VNi₄S₄ in I4̄2m, #121 | PBEsol | volume per atom 15 Å3/atom
Zn2LaAuTe4 in P2/m | r2SCAN (remark: doubtful: the cell's symmetry or starting geometry may have kept it from a lower structure) | volume per atom 28 Å3/atom
Rb₂ScSbTe₄ in P2/m, #10 | LDA | volume per atom 33 Å3/atom
CuAu2In2 in P-3m1 | PBEsol | volume per atom 19 Å3/atom
CdPb4Se2Te3 in C2/m, at 1.5 GPa | PBEsol | volume per atom 29 Å3/atom
MnTe₂ in Cmce, #64, under biaxial strain of -1.6% in the (001) plane | r²SCAN+rVV10 | volume per atom 27 Å3/atom [observed: unstrained MnTe2 (Pa-3): volume = 27.89 Å³/atom (diffraction)]
CuO₂F in C222₁, #20, under biaxial strain of -3% in the (001) plane | r²SCAN+D3(BJ) | volume per atom 10 Å3/atom
Ni3Te4 in R-3m | r2SCAN | volume per atom 21 Å3/atom
WAl₂ in P6₄22, #181, at p = 2 GPa | LAK | volume per atom 15 Å3/atom
Ge4SiC5 in Cm, +0.5% uniaxial strain along [010] | PBEsol | volume per atom 12 Å3/atom
MgSc₂Ru in P4/mmm, #123 | HSE06 | volume per atom 20 Å3/atom
SrMg₂Hg₆ in Immm, #71, under biaxial strain of +3.6% in the (001) plane | PBEsol | volume per atom 25 Å3/atom
Y2HfIr3 in P4/mmm | MS0 | volume per atom 19 Å3/atom
V₂GaC in P6₃/mmc, #194, under biaxial strain of -1% in the (0001) plane | r2SCAN | volume per atom 12 Å3/atom
B₆Bi in R3̄m, #166 | PET-OMAD-S (machine-learned potential) | volume per atom 11 Å3/atom
Pb5SnSe6 in P-3m1, +2% biaxial strain in the (11-20) plane | HSE06 | volume per atom 30 Å3/atom
Nb2Mn3Co in R-3m | PBEsol | volume per atom 13 Å3/atom
InAlS₃ in Pm3̄m, #221 | PBEsol | volume per atom 20 Å3/atom
Co₃ZnMn₈O₁₆ in P4̄m2, #115 | PBE+U | volume per atom 11 Å3/atom
VGeO₄ in I4̄, #82 | r²SCAN+D3(BJ)-ATM | volume per atom 17 Å3/atom
Hf2Co2Ag in P4/mbm | PET-OMat-S (machine-learned potential) | volume per atom 16 Å3/atom
Ru3Ni in P63/mmc, at 8 GPa | MACE-MPA-0 (machine-learned potential) | volume per atom 13 Å3/atom
ScAgZn2 in Fm-3m | PBEsol | volume per atom 16 Å3/atom
MgY₂FeO₆ in C2/m, #12, at p = 6 GPa | PET-OMat-S (machine-learned potential) | volume per atom 11 Å3/atom
Zr₃SiN in Cmcm, #63 | r2SCAN | volume per atom 17 Å3/atom
Ta₂NbMo₆ in C2/m, #12 | PBEsol | volume per atom 16 Å3/atom
ordered Mo₀.₂₅W₀.₇₅S₂ in Imm2, #44, uniaxial strain ∥ [100]: -0.5% | rev-vdW-DF2 | volume per atom 18 Å3/atom
LiCd₂GaS₄ in I4̄2m, #121 | vdW-DF-C09 | volume per atom 23 Å3/atom
La₂PdPtGa₄Al₈ in I4/mmm, #139 | PET-OMat-S (machine-learned potential) | volume per atom 19 Å3/atom
Pb₄Fe₃O₈F in P4/mmm, #123, at p = 3 GPa | BEEF-vdW | volume per atom 14 Å3/atom
Mo₃IrPtAl₃ in R3, #146 | r2SCAN | volume per atom 15 Å3/atom
Nb₂Sn₂S₇Se in P3m1, #156 | r²SCAN+rVV10 | volume per atom 22 Å3/atom